| formula | space group | system | theory | volume [Å³/atom] | lab value |
|---|---|---|---|---|---|
| CrVO4-type titanium(III) phosphate | - | - | DFT-r2SCAN | 11.2 | volume = 11.09 Å³/atom (diffraction) |
| AsCuGeTi | P4/nmm | - | DFT-r2SCAN | 15.1 | - |
| AlGa2Te3 | C2/m | - | DFT-r2SCAN | 32.4 | - |
| AsBa2 | R-3m | - | r2SCAN+rVV10 | 50.4 | AsBa2 (I4/mmm): volume = 38.07 Å³/atom (diffraction) |
| ordered Cu3Ta0.5Nb0.5Se4 | P-4m2 | - | DFT-r2SCAN | 22.7 | - |
| Tb5Rh2Te2 | Cmce | no spin | DFT-r2SCAN | 26.2 | - |
| sodium orthotantalate | P-43n | - | DFT-HSE06 | 14.9 | - |
| Na4NiO4 | P-1 | - | r2SCAN+U | 13.4 | - |
| CoPtSc4 | I422 | - | DFT-r2SCAN | 19.9 | - |
| AgMg2AlTe4 | I-4 | - | r2SCAN+rVV10 | 31.8 | - |
| Bi8Se3 | R-3m | - | r2SCAN+rVV10 | 32.3 | - |
| HP-Bi2O3 | P31c | - | DFT-r2SCAN | 16.1 | Bi2O3 (P-421c): volume = 16.88 Å³/atom (diffraction) |